| crystal | symmetry | system | functional | remark | result | measured |
|---|---|---|---|---|---|---|
| radium chromium sulfide (RaCrS2) | P4/nmm | opposite spins on successive (100) layers | SCAN | - | largest on-site spin moment 3.568 μ_B | - |
| WMo2Se4Te2 | P3m1 | - | rev-vdW-DF2 | - | volume per atom 22.7 Å^3/atom | - |
| moganite (SiO2) | C2/c | +4.5% shear strain between [010] and [001] | GGA-PBEsol | - | m_e* 0.50 mₑ | SiO2 (amorphous): electron mass = 0.5 m_e (film, tunnelling effective mass, thermally grown thin oxide, Fowler-Nordheim tunnelling) |
| β-HgS | F-43m | +3.6% [110] uniaxial strain, lateral dimensions fixed | SevenNet-l3i5 (machine-learned potential) | - | energy relative to the unstrained structure 7.599 meV/atom; uniaxial stress (+ tensile, − compressive) 2.465 GPa | - |
| Cu3AsS4 | Pm | - | r²SCAN | - | DOS near E_F (about ±0.4 eV) 0.450 states/eV per atom; energy relative to the Pmn21 ordering 86.41 meV/atom | - |
| SnGe4Si7 | Cm | - | r²SCAN | - | volume per atom 22.1 Å^3/atom | - |
| magnesium lead tin telluride (MgPbSn2Te4) | Imma | Imma site ordering, fraction of unlike pairs = 62% | LDA | doubtful: it includes the strain energy of another functional's geometry | ΔH_f -0.43 eV atom⁻¹ | - |
| sodium magnesium mercury fluoride (Na2MgHgF6) | R3 | R3 site ordering, fraction of unlike pairs = 77% | PET-MAD-S 1.6 (machine-learned potential) | - | shear modulus (VRH average) 22.06 GPa; VRH-averaged elastic modulus E 59.22 GPa; single-crystal elastic constant C11 99.14 GPa; single-crystal elastic constant C12 54.53 GPa; single-crystal elastic constant C13 47.11 GPa; single-crystal elastic constant C33 75.38 GPa | - |
| Mn-Al compound MnAl | P4/mmm | -2.25% axial strain in the [001] direction | PBEsol+SOC | - | DOS near E_F (about ±0.2 eV) 0.553 states/eV per atom; largest on-site spin moment 2.240 μ_B; largest magnitude of the atomic orbital moment μ_L 0.031 μ_B | unstrained MnAl (τ, P4/mmm): ordered moment = 1.94 μB (for Mn) |
| PbFCl-type YOCl | - | - | SevenNet-l3i5 (machine-learned potential) | - | volume per atom 17.3 Å^3/atom | volume = 16.75 Å³/atom (diffraction) |
| InBiSi2O7 | C2 | - | MACE-MPA-0 (machine-learned potential) | without LO-TO splitting | top zone-centre optical mode 1013 cm⁻¹ | - |
| C5H5NO3 | Pnma | at 1 GPa | rVV10 | - | volume per atom 9.1 Å^3/atom | C5H5NO3 (Pnma) at ambient pressure: volume = 10.29 Å³/atom (293 K, diffraction) |
| magnesium beryllium cadmium sulfide (Mg2BeCd3S6) | P3m1 | - | GLLB-SC | - | m_e* 0.29 mₑ | - |
| MoNi7 | P-6m2 | +1% biaxial strain in the (0001) plane | MVS | - | calculated electronic band gap 0.00 eV | - |
| potassium titanium oxide (K2Ti4O9) | C2/m | at 4 GPa | r²SCAN+D3(BJ) | - | volume per atom 12.5 Å^3/atom | - |
| PbGe4S2Te3 | Cm | - | r²SCAN | doubtful: it includes the strain energy of another functional's geometry | ΔH_f -0.14 eV atom⁻¹ | - |
| elpasolite Cs2KCrF6 | - | - | HSE06 | - | shear modulus (VRH average) 18.03 GPa; VRH-averaged elastic modulus E 46.27 GPa; single-crystal elastic constant C11 66.51 GPa; single-crystal elastic constant C12 20.03 GPa; single-crystal elastic constant C44 15.21 GPa; largest on-site spin moment 2.589 μ_B | - |
| La2Sb2Te3 | R-3m | - | HSE06 | - | calculated electronic band gap 0.00 eV | - |
| magnesium vanadium oxide (MgVO3) | Cmcm | biaxially strained by -2% in the (010) plane | r²SCAN | - | cell parameter a 5.142 Å; b lattice parameter 10.28 Å; lattice constant c 5.121 Å; crystal density 3.023 g/cc; mean nearest-neighbor separation 1.821 Å; shortest O nearest-neighbour distance 1.662 Å | - |
| CS14 | R-3m | - | HSE06+D3 | - | calculated E_g (direct) 3.773 eV | - |
| AgSmSe2 | R-3m | - | r²SCAN | doubtful: the cells may be in different spin or electronic states, so their differences needn't come from the stated change | DOS near E_F (about ±0.2 eV) 1.486 states/eV per atom; Fermi-surface average of v_F 0.926 10⁵ m/s; spin polarisation of the electronic states near the Fermi level 78.55 % | - |
| Ti-Rh compound Ti5Rh3 | P4/mmm | - | MACE-MPA-0 (machine-learned potential) | - | shear modulus (VRH average) 63.59 GPa; VRH-averaged elastic modulus E 171.7 GPa; single-crystal elastic constant C11 270.1 GPa; single-crystal elastic constant C12 150.7 GPa; single-crystal elastic constant C13 152.6 GPa; single-crystal elastic constant C33 262.9 GPa | - |
| Ti-Mn-Ir-Cu compound TiMnIrCu | P42/mmc | - | GGA-PBEsol | - | DOS near E_F (about ±0.2 eV) 0.660 states/eV per atom; spin polarisation of the electronic states near the Fermi level -35.36 %; shear modulus (VRH average) 88.92 GPa; VRH-averaged elastic modulus E 230.6 GPa; single-crystal elastic constant C11 239.9 GPa; single-crystal elastic constant C12 134.0 GPa | - |
| CaMgS2 | Pmmn | - | r²SCAN | - | m_e* 0.54 mₑ | - |